Computed values

cubic PbHg$_{3}$Te$_{4}$ (space group No. 215)
functional: HSE
volume: 39 Å³/atom

rhombohedral Na$_{2}$SrSnI$_{6}$ (space group No. 146)
functional: PET-OMat-S (machine-learned potential)
volume: 43 Å³/atom

monoclinic ordered Ba$_{0.5}$Sr$_{0.25}$Ca$_{0.25}$S (space group No. 10)
functional: r²SCAN
volume: 29 Å³/atom

ScInN2 (space group R-3m), at 9 GPa
functional: GGA-PBEsol
volume: 11 Å³/atom

NaKInGaF6 (space group F-43m)
functional: GGA-PBEsol
volume: 14 Å³/atom

NaO3 (space group P21), at 20 GPa
functional: AM05
remark: doubtful: the cell's symmetry or starting geometry may have kept it from a lower structure
volume: 9 Å³/atom
observed: NaO3 (Imm2) at ambient pressure: volume = 13.33 Å³/atom (diffraction)

cubic TaRhNi$_{4}$ (space group No. 216), -1.5% (001) biaxial strain
functional: BLYP
volume: 13 Å³/atom

orthorhombic ordered In$_{0.25}$Ga$_{0.75}$Sb$_{0.5}$As$_{0.5}$ (space group No. 38)
functional: HSE
volume: 27 Å³/atom

B1 cadmium sulfide
functional: HISS
volume: 20 Å³/atom
observed: CdS (F-43m): volume = 24.81 Å³/atom (diffraction)

tetragonal ordered CuGa$_{0.5}$Al$_{0.5}$Se$_{2}$ (space group No. 82)
functional: WC
volume: 22 Å³/atom

monoclinic MgWSe$_{4}$ (space group No. 15)
functional: rVV10
volume: 26 Å³/atom

tetragonal Cs$_{2}$VOF$_{5}$ (space group No. 107)
functional: GGA-PBEsol
volume: 20 Å³/atom

WIn2AsO8 (space group Cmmm)
functional: r²SCAN
volume: 12 Å³/atom

monoclinic RbTl$_{2}$InBr$_{4}$ (space group No. 10)
functional: PET-MAD-S 1.6 (machine-learned potential)
volume: 38 Å³/atom

orthorhombic SrAuZnSi$_{2}$ (space group No. 22)
functional: PET-OMat-S (machine-learned potential)
volume: 20 Å³/atom

orthorhombic ordered Mg$_{0.5}$Zn$_{0.5}$O (space group No. 59)
functional: GGA-PBEsol
volume: 10 Å³/atom